Calculated properties

1. monoclinic Zn$_{7}$Ga$_{2}$Ge$_{3}$O$_{16}$ (P2, monoclinic), H interstitial defect (H$_\text{i}$): the study of a defect in DD-RSH-CAM (with r2SCAN's lattice and size correction) DD-RSH-CAM donor ionization energy of interstitial hydrogen (level below E$_{C}$) 0.44 eV, defect acceptor level above the VBM (DD-RSH-CAM) 4.90 eV, DD-RSH-CAM energy separation between the deepest defect level and the nearer of the VBM and CBM 0.44 eV, ΔE$_{form}$(H_i, q = +1, E$_{F}$ = E$_{VBM}$) from DD-RSH-CAM with a H$_{2}$(g) reservoir -2.60 eV
2. LiMg4S4Cl (I4/mmm): r2SCAN+rVV10 average volume per atom 17 Å3/atom
3. monoclinic SbAs$_{3}$ (Cm, monoclinic): HSE06 calculated bandgap 0.4 eV
4. cubic Cs$_{2}$HfW$_{3}$O$_{12}$ (P4$_{3}$32, cubic): r²SCAN magnetic moment 0.0 μ_B/atom
5. Cu9Mg2InSn4Te16 (P-4): r²SCAN formation enthalpy -0.3 eV atom⁻¹
6. orthorhombic Sc$_{5}$Ta$_{2}$N$_{8}$ (Cmcm, orthorhombic): r²SCAN calculated bandgap 0.0 eV
7. LiSr2Mg2AlN4 (P1): r²SCAN formation enthalpy -1.0 eV atom⁻¹
8. orthorhombic CaGe (Cmcm, orthorhombic): r²SCAN volumetric mass density 3.80 g/cm3, decomposition energy (negative if stable) 18 meV per atom, E$_{coh}$ 3.73 eV atom⁻¹, DOS at the Fermi level 0.39 per eV per atom
9. Ir2TiAl (I4/mmm): r2SCAN, from the Fermi surface mean plasma energy ħω_p 3.77 eV
10. monoclinic Lu$_{5}$Bi$_{3}$S$_{12}$ (P2$_{1}$/m, monoclinic): r2SCAN+rVV10 average volume per atom 25 Å3/atom
11. rhombohedral NaBa$_{7}$Bi$_{3}$Se$_{3}$ (R3, rhombohedral), neutral Se vacancy (V$_\text{Se}$), Se-rich: r²SCAN defect formation energy 4.9 eV
12. KXe34Cl (P-6m2): rev-vdW-DF2 magnetic moment 0.0 μ_B/atom
13. trigonal ZnBe$_{3}$Te$_{4}$ (P3m1, trigonal), (11$\bar{2}$0)-oriented surface: r2SCAN+rVV10 valence band maximum below the vacuum level 5.4 eV
14. tetragonal ZnBeS$_{2}$ (I$\bar{4}$2d, tetragonal): an optimally tuned hybrid (PBE-based) short-range HFX fraction α$_{SR}$ (tuned) 32.2 %, Wannier function spread (tuning orbital) 2.06 Å²
15. GdAl2 (Fd-3m), (331) surface: r²SCAN workfunction 3.4 eV
16. trigonal AgCr$_{2}$As$_{2}$S$_{4}$ (P$\bar{3}$m1, trigonal): r²SCAN (remark: the magnetic order is undecided) largest atom-resolved magnetic moment 2.74 μ_B, saturation magnetic polarisation J$_{s}$ 0.39 T, magnitude of the spin polarization at the Fermi level 68 %, energy change from FM to the most stable non-FM ordering 0.0 meV per magnetic atom
17. monoclinic YNi$_{3}$Zn$_{9}$ (C2/m, monoclinic), (001)-oriented surface, no spin: r²SCAN surface energy γ 1.3 J/m²
18. orthorhombic Fe$_{7}$Pd$_{6}$ (Pbam, orthorhombic): r²SCAN average volume per atom 14 Å3/atom
19. monoclinic Ca$_{3}$Cd$_{2}$O$_{5}$ (C2/m, monoclinic): r2SCAN+rVV10 shear modulus μ 71 GPa, E-modulus 180 GPa
20. ScZrBi2 (Pmma): r2SCAN+rVV10 calculated bandgap 0.0 eV
21. Ta2C (P63mc): GGA-PBEsol average volume per atom 14 Å3/atom; vs measured: Ta2C (P-3m1): volume = 13.77 Å³/atom (293 K, diffraction)
22. TiVSb4 (P2/m): r²SCAN calculated bandgap 0.0 eV
23. HfTi5C3 (C2/m): r²SCAN bulk modulus K 190 GPa
24. hexagonal Pd$_{2}$SbTe$_{2}$ (P6$_{3}$/mmc, hexagonal), (0001)-oriented surface, sites: 1: RPA, on RPBE's structures RPA adsorption energy of OH 1.25 eV
25. triclinic Zn$_{8}$FeGa$_{3}$O$_{9}$N$_{3}$ (P1, triclinic): r²SCAN decomposition energy (negative if stable) 47 meV per atom, E$_{coh}$ 4.04 eV atom⁻¹, DOS at the Fermi level 0.12 per eV per atom
26. fluorite-type cobalt disilicide (Fm$\bar{3}$m, cubic), (331)-oriented surface, no spin: r²SCAN workfunction 5.0 eV; vs measured: CoSi2 (Fm-3m): work function = 4.4 eV
27. cubic RuPtAs (Fm$\bar{3}$m, cubic), (311)-oriented surface: r2SCAN+rVV10 surface energy γ 1.9 J/m²
28. triclinic Rb$_{32}$AcTi$_{7}$O$_{31}$F (P1, triclinic): r2SCANh calculated bandgap 3.6 eV
29. monoclinic La$_{2}$RuVO$_{6}$ (P2$_{1}$/c, monoclinic), (11$\bar{2}$)-oriented surface: r²SCAN surface energy γ 1.3 J/m²
30. RaNiC2 (P4/nmm), (100) surface: RPBE RPBE adsorption energy of H 0.18 eV
31. ferroelectric tin thiohypodiphosphate: the study of doping limits (r2SCAN+rVV10, against HSE06's band edges) p-type dopability limit above the valence band edge 0.26 eV, n-type doping limit below the conduction band minimum 1.11 eV
32. orthorhombic BaPr$_{2}$Lu$_{2}$O$_{7}$ (Cmc2$_{1}$, orthorhombic): r2SCAN+rVV10, without spin-orbit coupling, averaged at 300 K, over all directions direction-averaged hole mass 1.74 m₀